Computed values

WC run on FeNi (Pmma), on the lattice of FePd finished: average DOS within approximately ±0.2 eV of the Fermi level = 1.053 states/eV per atom, average electron speed at the Fermi level = 2.672 10⁵ m/s, spin polarization near E_F = -65.88 %, highest spin moment of any atom = 2.954 Bohr magnetons; vs expt.: unstrained Fe0.5Ni0.5 (alloy, Fm-3m): ordered moment = 2.6 μB (for Fe, neutron diffraction and magnetometry)
DFT-r2SCAN run on Sr₃C (Cmme), at 1.5 GPa finished: average DOS within approximately ±0.2 eV of the Fermi level = 0.977 states/eV per atom
WC run on Ba3In2Ge4 (C2/m) finished: average DOS within approximately ±0.2 eV of the Fermi level = 0.120 states/eV per atom
DFT-PBEsol run on Mg₆MnAs₂ (P6̄2m), +0.75% uniaxial strain along [0001] finished: average DOS within approximately ±0.2 eV of the Fermi level = 0.597 states/eV per atom, spin polarization near E_F = -49.54 %, highest spin moment of any atom = 3.400 Bohr magnetons, E_MCA (positive: easy axis, negative: easy plane) = 0.000 meV per atom, K_u = -0.001 MJ/m³, orbital part of the moment on the most strongly magnetic element = 0.032 Bohr magnetons
DFT-PBEsol run on V6C3N (R3) finished: average DOS within approximately ±0.2 eV of the Fermi level = 0.665 states/eV per atom
HSE03 run on MgCdNi4Ga2 (Cmmm), on the lattice of MgCdPt4Ga2 finished: average DOS within approximately ±0.2 eV of the Fermi level = 0.415 states/eV per atom
DFT-PBEsol run on MoIrNi (P2₁/m), -1.5% biaxial strain in the (001) plane, other dimensions held finished: average DOS within approximately ±0.2 eV of the Fermi level = 0.721 states/eV per atom, strain energy per atom = 12.78 meV per atom, average in-plane stress (σ_xx + σ_yy)/2 (tensile > 0) = -10.81 GPa
TM run on Nb₅Mo₄ (P3̄m1) finished: average DOS within approximately ±0.2 eV of the Fermi level = 0.644 states/eV per atom
r2SCAN+rVV10 run on CdSnN₂ (I4₁/amd) finished: average DOS within approximately ±0.2 eV of the Fermi level = 0.048 states/eV per atom
r2SCAN+rVV10+SOC run on Cu₂SnTe₃ (Imm2), at 2 GPa finished: average DOS within approximately ±0.2 eV of the Fermi level = 0.079 states/eV per atom
rev-vdW-DF2 run on EuOBr (P4/nmm), +2.4% uniaxial strain along [001] finished: average DOS within approximately ±0.2 eV of the Fermi level = 1.821 states/eV per atom, spin polarization near E_F = 100 %, highest spin moment of any atom = 6.086 Bohr magnetons, strain energy per atom = -0.007 meV per atom, uniaxial stress σ (positive in tension) = 0.205 GPa
DFT-PBEsol run on Ag2O (R-3m), +3.6% biaxial strain in the (0001) plane finished: average DOS within approximately ±0.2 eV of the Fermi level = 0.643 states/eV per atom, strain energy per atom = 8.515 meV per atom, average in-plane stress (σ_xx + σ_yy)/2 (tensile > 0) = 2.757 GPa
DFT-PBEsol run on Rh₅Cu₂ (Immm) (remark: doubtful: the average over energy may be far from the value at the Fermi level itself, and can even change the other way) finished: average DOS within approximately ±0.2 eV of the Fermi level = 1.291 states/eV per atom
DFT-r2SCAN run on Fe₃Ni₂ (P4/mmm), +1.6% uniaxial strain along [100] finished: average DOS within approximately ±0.2 eV of the Fermi level = 0.662 states/eV per atom, spin polarization near E_F = -60.42 %, highest spin moment of any atom = 2.963 Bohr magnetons, strain energy per atom = 2.094 meV per atom, uniaxial stress σ (positive in tension) = 3.264 GPa; vs expt.: unstrained Fe0.6Ni0.4 (alloy, Fm-3m): ordered moment = 2.44 μB (polycrystal, for Fe, 298 K, disordered, neutron scattering)
DFT-HSE06 run on ZrAgGa (P6₃/mmc) finished: average DOS within approximately ±0.2 eV of the Fermi level = 0.644 states/eV per atom, shear modulus (VRH average) = 51.77 GPa, Hill Young's modulus E_H = 134.8 GPa, elastic tensor component C11 = 213.0 GPa, elastic tensor component C12 = 70.36 GPa, elastic tensor component C13 = 90.17 GPa
DFT-PBEsol run on CrNi₆Pb (P4/mmm) finished: average DOS within approximately ±0.2 eV of the Fermi level = 0.950 states/eV per atom, spin polarization near E_F = 60.46 %, highest spin moment of any atom = 1.668 Bohr magnetons
DFT-r2SCAN run on CdAuSb (P6₃mc), on the lattice of MgAuSb finished: average DOS within approximately ±0.2 eV of the Fermi level = 0.304 states/eV per atom
optPBE-vdW run on CuIrBr₆ (C2/m) finished: average DOS within approximately ±0.2 eV of the Fermi level = 0.825 states/eV per atom, spin polarization near E_F = 7.25 %, highest spin moment of any atom = 0.246 Bohr magnetons
WC run on WIr₄Ag₃ (I4/mmm) finished: average DOS within approximately ±0.2 eV of the Fermi level = 0.959 states/eV per atom
AM05 run on Hf₂MoSiC₄ (P3m1) finished: average DOS within approximately ±0.2 eV of the Fermi level = 0.357 states/eV per atom
DFT-PBEsol run on Ni₂Ge (P6̄2m), +2% biaxial strain in the (0001) plane, other dimensions held finished: average DOS within approximately ±0.2 eV of the Fermi level = 0.460 states/eV per atom, strain energy per atom = 12.61 meV per atom, average in-plane stress (σ_xx + σ_yy)/2 (tensile > 0) = 8.536 GPa
r2SCAN+rVV10 run on Cr₆InP (Pm3̄) finished: average DOS within approximately ±0.2 eV of the Fermi level = 0.633 states/eV per atom
DFT-PBEsol run on CoAu₇Si₂ (I4/mmm), on the lattice of CoPt7Si2 (remark: doubtful) finished: average DOS within approximately ±0.2 eV of the Fermi level = 0.761 states/eV per atom, spin polarization near E_F = -57.68 %
DFT-HSE06 run on CsBe₄Sb₃ (P4/mmm), on the lattice of CsBe4As3 finished: average DOS within approximately ±0.2 eV of the Fermi level = 0.022 states/eV per atom
DFT-PBEsol run on MoPtAgAl (F-43m) finished: average DOS within approximately ±0.2 eV of the Fermi level = 1.066 states/eV per atom, average electron speed at the Fermi level = 2.239 10⁵ m/s, spin polarization near E_F = 27.18 %, highest spin moment of any atom = 0.735 Bohr magnetons
WC run on L10 NiPt (P4/mmm), +2.4% biaxial strain in the (100) plane finished: average DOS within approximately ±0.2 eV of the Fermi level = 1.562 states/eV per atom, average electron speed at the Fermi level = 3.082 10⁵ m/s, spin polarization near E_F = -46.46 %, highest spin moment of any atom = 0.689 Bohr magnetons; vs expt.: unstrained Ni0.5Pt0.5 (alloy, Fm-3m): ordered moment = 0.28 μB (for Ni, magnetic diffuse neutron scattering)
HISS run on Au₃Ag (Pmm2) (remark: doubtful) finished: average DOS within approximately ±0.2 eV of the Fermi level = 0.201 states/eV per atom
DFT-PBEsol run on GdPt₃Ge (P4mm), on the lattice of ScPt3Ge finished: average DOS within approximately ±0.2 eV of the Fermi level = 0.442 states/eV per atom, spin polarization near E_F = -9.18 %, shear modulus (VRH average) = 67.20 GPa, Hill Young's modulus E_H = 175.6 GPa, elastic tensor component C11 = 248.4 GPa, elastic tensor component C12 = 149.1 GPa
LAK run on Cd₃PtGa₃Ge₂ (P6̄2m), at 9 GPa (remark: doubtful) finished: average DOS within approximately ±0.2 eV of the Fermi level = 0.310 states/eV per atom
OFR2 run on AsTe (Fm3̄m), +0.5% uniaxial strain along [001] finished: average DOS within approximately ±0.2 eV of the Fermi level = 0.502 states/eV per atom, average electron speed at the Fermi level = 15.24 10⁵ m/s, strain energy per atom = 0.222 meV per atom, uniaxial stress σ (positive in tension) = 0.679 GPa
DFT (LDA) run on Co₃AgAl₄ (P3m1) finished: average DOS within approximately ±0.2 eV of the Fermi level = 0.874 states/eV per atom, spin polarization near E_F = -38.37 %, highest spin moment of any atom = 1.334 Bohr magnetons
TASK run on AgIn₂LaBi₂ (P3̄m1) finished: average DOS within approximately ±0.2 eV of the Fermi level = 0.529 states/eV per atom